Simulation summary

| crystal | space group | case | functional | remark | theoretical smallest direct gap [eV] | measured |
|---|---|---|---|---|---|---|
| cubic CsO$_4$Cl | F$\bar{4}$3m, cubic | - | GW (G0W0@PBE) | - | 8.538 | - |
| W2TeO9 | Cmmm | +4.5% shear strain between [100] and [001] | DFT (LDA) | - | 1.265 | - |
| InSbSe3 | R3m | +0.75% biaxial strain in the (0001) plane | r2SCAN+D3(BJ) | - | 0.764 | unstrained InSbSe3 (Pnma): band gap 0.92 eV (optical measurement) |
| B$_2$Al$_2$P$_3$As | Amm2, orthorhombic | - | DFT (LDA) | - | 0.470 | - |
| 2H-silicon carbide | P6$_3$mc, hexagonal | at p = 10 GPa | GW (G0W0@PBE) | - | 5.050 | SiC (3C, F-43m) at ambient pressure: smallest direct gap 6.0 eV (298 K) |
| InGaSe2 | R3m | - | HSE06@PBE | doubtful: the step to a band edge, which was taken from another method's bands, may not hold here | 0.750 | - |
| tantala | I4/mmm, tetragonal | at p = 6 GPa | HSE06@PBE | - | 3.560 | Ta2O5 (Amm2) at ambient pressure: band gap 4.0 eV (powder, diffuse reflectance) |
| indium monoselenide | - | 2D form, biaxially strained in plane by +0.75% | HSE06@PBE | - | 1.932 | - |
| Be$_5$S$_4$Se | I$\bar{4}$m2, tetragonal | - | hybrid DFT (HSE06) | - | 3.902 | - |
| In2GaAl3P6 | Cm | - | DFT (r2SCAN) | - | 1.978 | - |
| cesium lithium tantalum oxide (CsLiTa$_2$O$_6$) | Pmm2, orthorhombic | - | DFT-PBEsol | - | 3.476 | - |
| PtSSe | - | 2D form, biaxially strained in plane by -2% | MS2 | - | 1.954 | - |
| Hf₂SrBaO₆ | Imm2, no. 44 | - | DFT-PBEsol | - | 3.931 | - |
| Sb$_4$S$_3$Se$_3$ | Pmc2$_1$, orthorhombic | uniaxial ε_[001] = +3.6%, ε$_⊥$ = 0 | PBE+D3(BJ) | - | 0.942 | Sb4S3Se3 (alloy, Pnma): band gap 1.33 eV (nanostructure, optical absorption) |
| wurtzite cadmium sulphide | P6$_3$mc, hexagonal | -1% (0001) biaxial strain | DFT-PBEsol | - | 1.069 | unstrained CdS (P63mc): band gap 2.4 eV (bulk) |
| cubic perovskite barium tin oxide | - | - | DFT-PBE | doubtful | 0.849 | smallest direct gap 3.5 eV (cubic perovskite, approximate) |
| InGaAl2O6 | R3 | - | mBJ | - | 4.732 | - |
| barium hydride | Fm$\bar{3}$m, cubic | - | HSEsol | - | 2.810 | - |
| sodium lithium chloride (NaLiCl$_2$) | P4/mmm, tetragonal | - | DFT-PBE | - | 5.429 | - |
| Ge$_3$SiO$_8$ | P2/m, monoclinic | - | GW (G0W0@PBE) | - | 4.479 | - |
| Cu4In3GaO8 | P2/m | - | hybrid DFT (HSE06) | - | 1.886 | - |
| YLuAl2O6 | P-3m1 | - | DFT (r2SCAN) | - | 4.601 | - |
| Ca-Sc-Sn compound CaSc$_2$Sn$_2$ | P4mm, tetragonal | - | DFT (r2SCAN) | - | 0.451 | - |
| GaAl$_3$B$_2$P$_6$ | Cm, monoclinic | -3% (100) biaxial strain | HSE06@PBE | - | 1.331 | - |
| MoSTe | - | 2D form | hybrid DFT (HSE06) | - | 2.041 | - |
| copper indium gallium oxide (Cu$_2$InGaO$_4$) | P$\bar{3}$m1, trigonal | at p = 12 GPa | GW (G0W0@PBE) | - | 2.545 | - |
| ZnGeO2 | C2/m | at 1.5 GPa | HSE06@PBE | - | 2.613 | - |
| tungsten disulphide | - | 2D form | hybrid DFT (HSE06) | - | 2.263 | - |
| NaCl-type sodium bromide | - | +2.4% (001) biaxial strain | DFT-PBE | - | 3.973 | unstrained NaBr (Fm-3m): band gap 7.7 eV (single crystal) |
| cadmium magnesium oxide (CdMg$_3$O$_4$) | P3m1, trigonal | - | DFT (LDA) | - | 1.119 | - |
| lithia | Pn$\bar{3}$m, cubic | - | PBE+D3+SOC | - | 3.180 | - |
| rutile germania | - | initial symmetry Pnnm | HSE06@PBE | - | 3.167 | band gap 4.68 eV (rutile) |